Calculated properties

Q: What does DFT (LDA) give for Co<sub>2</sub>WTa<sub>3</sub> (Fmm2)?
A: The formation enthalpy is -0.23 eV atom⁻¹.

Task: estimate the hybrid DFT (HSE06) result for AlZn<sub>3</sub>Ni<sub>3</sub> (R-3m).
Answer: bulk elastic modulus 131 GPa

Task: estimate the DFT (r2SCAN) result for ErKS<sub>2</sub> (R-3m) (remark: not the ground state).
Answer: volume 25.4 A^3/atom
Experimentally, it has a volume of 25.17 Å³/atom (296 K, diffraction).

Task: estimate the hybrid DFT (HSE06) result for thortveitite-type scandium pyrogermanate (C2/m) (biaxially strained by -1.5% in the (100) plane).
Answer: min. optical phonon freq. at Γ (imag. as negative) 45.29 cm^-1